formula & symmetry & system & theory & atomic volume [Å³/atom] & experiment \\
\hline
Al2NiRu & Fm-3m & - & r2SCAN & 12.5 & - \\
MnP-type iron monophosphide & - & biaxially strained by -1% in the (010) plane & PET-OMat-S (machine-learned potential) & 11.2 & unstrained FeP (Pnma): volume 11.80 Å³/atom (diffraction) \\
PtHfSi2 & Pmc21 & biaxially strained by -3.6% in the (010) plane & r2SCAN & 15.9 & - \\
Co4MoHf & F-43m & - & PBE & 12.8 & - \\